DFT results

| formula | space group | system | method | remark | computed band-gap energy [eV] | experiment |
|---|---|---|---|---|---|---|
| NiAgCu₄ | Pm, #6 | - | DFT (LDA) | - | 0.00 | - |
| CuAu-type Ga₀.₅In₀.₅P | - | - | HSE06@PBE | - | 1.75 | Ga0.5In0.5P (alloy, F-43m): band gap = 1.9 eV (298 K, direct, random alloy (disordered Ga/In)) |
| LuTaO₄ | P4̄m2, #115 | at 4 GPa | WC | - | 1.81 | - |
| ordered InP₀.₅As₀.₅ | P3m1, #156 | -1% uniaxial strain along [0001] | HSE06@PBE | - | 0.85 | - |
| ordered Zr₀.₅Hf₀.₅O₂ | Cmmm, #65 | on the lattice of ZrGeO4 | HSE06@PBE | - | 6.00 | - |
| ScGaO3 | R3c | +2% biaxial strain in the (0001) plane, other dimensions held | DFT-PBEsol | - | 3.28 | - |
| Sb₂SSeTe | R3m, #160 | - | PBE+D3 | - | 0.48 | - |
| ordered Sn₀.₂Ge₀.₁Si₀.₇ | Cm, #8 | - | GLLB-SC | - | 0.62 | - |
| ordered W₀.₇₅Mo₀.₂₅ | P2/m, #10 | -0.8% biaxial strain in the (100) plane | AM05 | - | 0.00 | - |
| ordered CuIn₀.₅Al₀.₅O₂ | P3̄m1, #164 | - | HSEsol | - | 2.03 | - |
| zinc-blende SiC | - | +1% biaxial strain in the (001) plane, other dimensions held | GW (G0W0 from PBE) | - | 2.12 | unstrained SiC (3C, zincblende, F-43m): band gap = 2.4 eV (298 K) |
| ZnSiCl₆ | R3̄, #148 | - | PBEsol+D3(BJ) | - | 2.32 | - |
| ordered SnGe₀.₅Si₀.₅O₃ | R3, #146 | - | DFT-PBEsol | - | 1.96 | - |
| ordered Ge₀.₃₇₅Si₀.₆₂₅ | Pmm2, #25 | +1.5% biaxial strain in the (001) plane | DFT-HSE06 | doubtful: the step to a band edge, which was taken from another method's bands, may not hold here | 0.86 | - |
| KLaTi₂O₆ | Pmm2, #25 | +1.8% shear strain between [001] and [010] | DFT-PBEsol | - | 1.82 | - |
| PtZrTiS₆ | - | isolated sheet | DFT-PBE | - | 0.92 | - |
| cubic ZnS | - | +1% biaxial strain in the (111) plane | GW (G0W0 from PBE) | - | 3.13 | unstrained ZnS (zinc-blende, F-43m): band gap = 3.67 eV (298 K, direct, optical absorption) |
| cubic perovskite CsCdF₃ | - | - | GW (G0W0 from PBE) | - | 6.15 | - |
| Ca₂Cr₂O₅ | Pbam, #55 | +1% biaxial strain in the (001) plane | DFT-r2SCAN | not the ground state; doubtful: the gap is so narrow that the bands may be crossed or inverted | 0.07 | - |
| Ba₃Sc₂O₅F₂ | I4/mmm, #139 | - | PBE0 | - | 6.31 | - |
| VO₂ | I4/m, #87 | spins alternating (001) planes | DFT-PBE | - | 0.00 | VO2 (monoclinic M1, P21/c): optical gap = 0.6 eV (insulating phase) |
| Ge₂ScGaSe₅ | P3m1, #156 | - | rSCAN | - | 0.00 | - |
| InGa₂P₃ | P3m1, #156 | - | DFT-HSE06 | - | 1.93 | - |
| Zn₂As₂O₇ | C2/m, #12 | -1% biaxial strain in the (010) plane | DFT-r2SCAN | - | 2.74 | - |
| cubic perovskite BaGeO₃ | - | at 8 GPa | DFT-PBEsol | - | 0.00 | - |
| WSTe | P6̄m2, #187 | - | PBEsol0 | doubtful: the step to a band edge, which was taken from another method's bands, may not hold here | 1.05 | - |
| half-Heusler NbFeSb | - | - | GW (G0W0 from PBE) | - | 0.29 | band gap = 0.41 eV (room-temperature FTIR reflectance) |
| Ru₅CuAl₆ | Cmmm, #65 | -3.6% uniaxial strain along [001], other dimensions held | DFT-PBE | - | 0.00 | - |
| TaNbCN | Cm, #8 | Cm order with 62% unlike pairs | DFT-r2SCAN | - | 0.00 | - |
| TaVSn₂S₆TeSe | P3m1, #156 | +1.6% biaxial strain in the (0001) plane | HSEsol | - | 0.00 | - |
| ordered Mg₀.₇₅Cd₀.₁₂₅Zn₀.₁₂₅O | C2/m, #12 | - | revPBE | - | 2.65 | - |
| ordered Ga₀.₆₂₅Al₀.₃₇₅N | P3m1, #156 | - | HSE06@PBE | - | 3.74 | - |